## TaRhPtZn (space group I-4m2, No. 119)
HSE06 hybrid DFT results
heat of formation: -0.79 eV/atom

## Pd₃In (space group Pm-3m, No. 221)
WC results
density of states N(E) averaged over approximately EF ± 0.2 eV: 0.807 states/eV per atom
⟨vF⟩: 3.523 10⁵ m/s

## Cd₂SeS (space group P-4m2, No. 115)
evGW0@r²SCAN results
calculated band gap: 1.69 eV

## In₂Ga₃NAs₄ (space group R3m, No. 160)
r2SCAN meta-GGA results
remark: without LO-TO splitting
ω_max(Γ): 581 cm-1

## PtCo₂Si₂ (space group P4/mbm, No. 127)
MACE-MPA-0 (machine-learned potential) results
remark: without LO-TO splitting
ω_max(Γ): 391 cm-1

## La₂Ir₃Ge (space group R-3m, No. 166)
PET-OMat-S (machine-learned potential) results
bulk elastic modulus: 146 GPa

## BeO (beryllium oxide) (space group P4₂/mnm, No. 136), +1% uniaxial strain along [110]
DFT-LDA results
calculated Eg^dir: 7.348 eV
experiment: unstrained BeO (P63mc): band gap = 10.6 eV

## PbZnTe2 (space group Cm)
rVV10 results
volume per atom: 35.6 Å³ per atom

## RbVCl6 (space group R-3)
HSE06 hybrid DFT results
calculated Eg^dir: 2.033 eV

## ScInAl₂N₄ (space group P-4m2, No. 115), +2.4% biaxial strain in the (100) plane, other dimensions held
HSE06 hybrid DFT results
calculated Eg^dir: 2.813 eV

## Cd₂PbS₂Te (space group P3m1, No. 156)
r2SCAN meta-GGA results
volume per atom: 31.9 Å³ per atom

## Ga2CS (space group P-4m2)
DFT (PBEsol) results
remark: doubtful: two programs disagree under PBEsol; without LO-TO splitting
ω_max(Γ): 640 cm-1

## BeZn₃S₄ (space group P-4m2, No. 115)
DD-RSH-CAM results
calculated band gap: 4.55 eV

## Zr₂MoC (space group P-6m2, No. 187)
HSE06 hybrid DFT results
density of states N(E) averaged over approximately EF ± 0.2 eV: 0.658 states/eV per atom

## RhPt₅ (space group C2/m, No. 12)
DFT-LDA results
volume per atom: 14.5 Å³ per atom

## ZnAlPSe (space group R3m, No. 160)
r2SCAN meta-GGA results
calculated band gap: 2.49 eV

## ScPd₆Sb (space group P4/mmm, No. 123)
optB88-vdW results
volume per atom: 16.3 Å³ per atom

## LaNiBi₂ (space group P4/nmm, No. 129)
SevenNet-l3i5 (machine-learned potential) results
volume per atom: 26.5 Å³ per atom

## LaFI₂ (space group P6₃/mmc, No. 194)
HSE06+D3 results
calculated Eg^dir: 3.775 eV

## LiLa₂AuO₂Se₂ (space group P-4m2, No. 115), +0.8% biaxial strain in the (001) plane
HSE06 hybrid DFT results
calculated band gap: 2.14 eV

## TiNbAl₂ (space group Pmn2₁, No. 31)
DFT (PBEsol) results
density of states N(E) averaged over approximately EF ± 0.4 eV: 0.672 states/eV per atom
GH: 73.55 GPa
E_Hill: 187.3 GPa
highest phonon frequency at q = 0 for the cell used in the calculation: 361.7 cm-1
ΔE_mix vs. Pnma TiAl and Pnma NbAl: -6.019 meV atom⁻¹
νH: 0.273

## Y₂NiGe (space group Amm2, No. 38)
r2SCAN meta-GGA results
heat of formation: -0.72 eV/atom

## CsPbCO3F (space group P-6m2), +1.5% biaxial strain in the (0001) plane, other dimensions held
r2SCAN meta-GGA results
calculated band gap: 4.05 eV
experiment: unstrained CsPbCO3F (P-6m2): band gap = 4.15 eV

## ZnTe (space group F-43m), +6.75% shear strain between [001] and [110]
HSE06 hybrid DFT results
calculated band gap: 1.96 eV
experiment: unstrained ZnTe (F-43m): band gap = 2.26 eV (bulk)

## Lu₂Si₂O₇ (lutetium pyrosilicate) (space group C2/m, No. 12), at 12 GPa
r2SCAN meta-GGA results
lattice constant a: 6.679 Å
cell parameter along the b axis: 8.467 Å
cell length c: 4.621 Å
density: 6.705 g/cm^3
average nearest-neighbor distance: 1.704 Å
shortest O–neighbor distance in the first coordination shell: 1.597 Å
experiment: Lu2Si2O7 (C2/m): a = 6.762, b = 8.835, c = 4.711 Å (293 K, X-ray diffraction, on the paper's own axes); Lu2Si2O7 (thortveitite type, monoclinic, C2/m) at ambient pressure: density = 6.23 g/cm³

## Mn₃FeNi₂Al₆ (space group Cmmm, No. 65)
DFT (PBEsol) results
density of states N(E) averaged over approximately EF ± 0.4 eV: 0.530 states/eV per atom
spin polarisation near the Fermi level: -27.06 %
GH: 93.82 GPa
E_Hill: 235.1 GPa
highest phonon frequency at q = 0 for the cell used in the calculation: 375.7 cm-1
largest on-site spin moment: 2.214 μB

## CSi₃Ge₄ (space group R3m, No. 160)
HSE06 hybrid DFT results
calculated band gap: 0.00 eV

## InAl₄N₅ (space group Imm2, No. 44)
DFT (PBEsol) results
volume per atom: 11.3 Å³ per atom

## Hf₂Pt₂AlSb (space group I-42d, No. 122)
HSE06 hybrid DFT results
calculated Eg^dir: 1.362 eV

## Ba₃La₃YO₉ (space group R3, No. 146)
r²SCAN+D3(BJ) results
average ε∞: 3.941
n∞ (orientational average): 1.985
optical birefringence (extraordinary minus ordinary): 0.002

## SnSeS (space group P2/m, No. 10)
r²SCAN+rVV10 results
density: 5.071 g/cm^3
average nearest-neighbor distance: 2.621 Å
average nearest-neighbor distance around Se (CN = 3): 2.691 Å
average nearest-neighbor distance around S (CN = 3): 2.592 Å

## GaAl3Sb4 (space group Amm2)
HSE06 hybrid DFT results
calculated band gap: 1.17 eV